{"formula": "L10 PtZn", "sg": "P4/mmm", "case": "+2% biaxial strain in the (001) plane", "xc": "DFT-PBE", "remark": "without LO-TO splitting", "highest zone-center phonon [cm-1]": 185}
{"formula": "HfTiN2", "sg": "Pmmn", "case": "at 4.5 GPa", "xc": "DFT-PBE", "lattice constant a [Å]": 3.045, "lattice constant b [Å]": 5.274, "lattice constant c [Å]": 5.237, "density [g/cm³]": 10.04, "mean distance to the nearest neighbour [Å]": 2.172, "shortest distance from Hf to its first shell of neighbours [Å]": 2.216}
{"formula": "ZrSSe", "sg": "I212121", "xc": "HSE06@PBE", "computed smallest direct gap [eV]": 2.999}
{"formula": "Ta2Nb3N5", "sg": "P-6m2", "case": "-0.75% biaxial strain in the (0001) plane", "xc": "PET-OMat-S (machine-learned potential)", "lowest optical phonon at the zone centre (negative if imaginary) [cm⁻¹]": 85.66}
{"formula": "TiSi", "sg": "Cmmm", "case": "+1% uniaxial strain along [100]", "xc": "DFT (LDA)", "density of states within about 0.2 eV of the Fermi level [states/eV per atom]": 0.516, "energy relative to the unstrained cell [meV/atom]": 0.372, "uniaxial stress, positive in tension [GPa]": 1.301}
{"formula": "GdIr3", "sg": "R-3m", "xc": "SCAN", "density of states within about 0.4 eV of the Fermi level [states/eV per atom]": 0.821, "spin polarisation near the Fermi level [%]": 2.53, "largest spin moment on one atom [μB]": 6.905}
{"formula": "cubic CsPbBr3", "case": "+5.4% shear strain between [110] and [001]", "xc": "DFT-PBE", "energy relative to the unstrained cell [meV/atom]": 1.688, "shear stress [GPa]": 0.239}
{"formula": "InGaPAs", "sg": "R3m", "case": "-0.75% biaxial strain in the (0001) plane", "xc": "DFT-PBE", "volume [Å³/atom]": 24.8}
{"formula": "β-NiZn", "sg": "Pm-3m", "xc": "DFT-PBE", "density of states within about 0.2 eV of the Fermi level [states/eV per atom]": 0.593, "mean Fermi velocity [10⁵ m/s]": 4.720}
{"formula": "GeSi3", "sg": "P3m1", "case": "-2.4% biaxial strain in the (0001) plane", "xc": "GW (G₀W₀@PBE)", "computed smallest direct gap [eV]": 1.607}
{"formula": "MgTe", "sg": "P63mc", "expt.": "MgTe (zincblende, F-43m): band gap = 3.4 eV (direct, low temperature)", "xc": "DFT-PBEsol", "computed smallest direct gap [eV]": 2.363}
{"formula": "3R-GaSe", "expt.": "GaSe (P63/mmc): volume = 24.13 Å³/atom (diffraction)", "xc": "RPBE+D3", "volume [Å³/atom]": 25.4}
{"formula": "cinnabar HgTe", "case": "at 0.5 GPa", "expt.": "HgTe (zinc blende, F-43m): highest zone-centre phonon = 116 cm⁻¹ (film, 1.5 K, resonant Raman scattering)", "xc": "DFT-PBEsol", "remark": "without LO-TO splitting", "highest zone-center phonon [cm-1]": 166}
{"formula": "GeSiO4", "sg": "P-421m", "case": "+1.2% biaxial strain in the (100) plane", "xc": "PET-OMat-S (machine-learned potential)", "energy relative to the unstrained cell [meV/atom]": 3.669, "mean in-plane stress, positive in tension [GPa]": 5.535}
{"formula": "TiSiO4", "sg": "P-6m2", "case": "+3% uniaxial strain along [1-100]", "xc": "PET-OMAD-S (machine-learned potential)", "remark": "without LO-TO splitting", "highest zone-center phonon [cm-1]": 1181}
{"formula": "wurtzite ZnSe", "sg": "P63mc", "case": "at 2 GPa", "expt.": "ZnSe (F-43m) at ambient pressure: electron mass = 0.17 m_e", "xc": "DFT (LDA)", "electron effective mass [m_e]": 0.11}
{"formula": "TaNbN2", "sg": "P-6m2", "case": "+2% uniaxial strain along [0001]", "xc": "optB88-vdW", "density of states within about 0.2 eV of the Fermi level [states/eV per atom]": 0.054, "energy relative to the unstrained cell [meV/atom]": 9.570, "uniaxial stress, positive in tension [GPa]": 14.12}
{"formula": "alpha-LiAlO2", "sg": "R-3m", "expt.": "LiAlO2 (phase not stated): refractive index = 1.6038 (at 589 nm, least principal value)", "xc": "DFT-PBEsol", "lowest optical phonon at the zone centre (negative if imaginary) [cm⁻¹]": 256.6, "mean electronic relative permittivity": 3.113, "long-wavelength refractive index (mean over directions)": 1.764, "birefringence (extraordinary less ordinary index)": -0.054}
{"formula": "MgSiS3", "case": "2D form", "xc": "DFT-PBE", "density of states within about 0.2 eV of the Fermi level [states/eV per atom]": 0.330}
{"formula": "MoCo3", "sg": "Pm-3m", "xc": "DFT-PBE", "elastic Debye temperature [K]": 562.8}
{"formula": "HfZrSe4", "sg": "I-4m2", "case": "+1.5% uniaxial strain along [001]", "xc": "DFT-PBEsol", "energy relative to the unstrained cell [meV/atom]": 0.619, "uniaxial stress, positive in tension [GPa]": 0.588}
{"formula": "NaMoSO", "sg": "R3m", "case": "+1% biaxial strain in the (0001) plane", "xc": "r²SCAN+D3(BJ)-ATM", "volume [Å³/atom]": 13.6}
{"formula": "Si2CGe", "sg": "P-4m2", "case": "-2% biaxial strain in the (001) plane", "xc": "DFT (LDA)", "density of states within about 0.2 eV of the Fermi level [states/eV per atom]": 0.234, "mean in-plane stress, positive in tension [GPa]": -3.703}
{"formula": "Fe6CoPt", "sg": "P4/mmm", "xc": "SevenNet-l3i5 (machine-learned potential)", "remark": "without LO-TO splitting", "highest zone-center phonon [cm-1]": 285}
{"formula": "CdHgS2", "sg": "P-4m2", "xc": "DFT-HSE06", "computed smallest direct gap [eV]": 1.350}
{"formula": "Ca2LaCP", "sg": "P4mm", "xc": "DFT-PBEsol", "formation energy [eV/atom]": -0.45}
{"formula": "Pr2CuS4", "sg": "I4/mmm", "xc": "SevenNet-0 (machine-learned potential)", "formation energy [eV/atom]": -1.44}
{"formula": "Al2GaP3", "sg": "Cc", "xc": "DFT-HSE06", "computed band gap [eV]": 2.31}
{"formula": "ZnGa2GeO6", "sg": "P-6m2", "xc": "DFT-r2SCAN", "volume [Å³/atom]": 10.8}
{"formula": "TiNbCN", "sg": "P3m1", "xc": "TPSS", "density of states within about 0.2 eV of the Fermi level [states/eV per atom]": 0.739, "mean Fermi velocity [10⁵ m/s]": 2.479}
{"formula": "HfSiO4", "sg": "Ima2", "expt.": "HfSiO4 (I41/amd): volume = 10.73 Å³/atom (diffraction)", "xc": "MACE-MPA-0+D3(BJ) (machine-learned potential)", "volume [Å³/atom]": 25.3}
{"formula": "SnSi5C6", "sg": "P3m1", "xc": "PET-MAD-S 1.6 (machine-learned potential)", "remark": "without LO-TO splitting", "highest zone-center phonon [cm-1]": 931}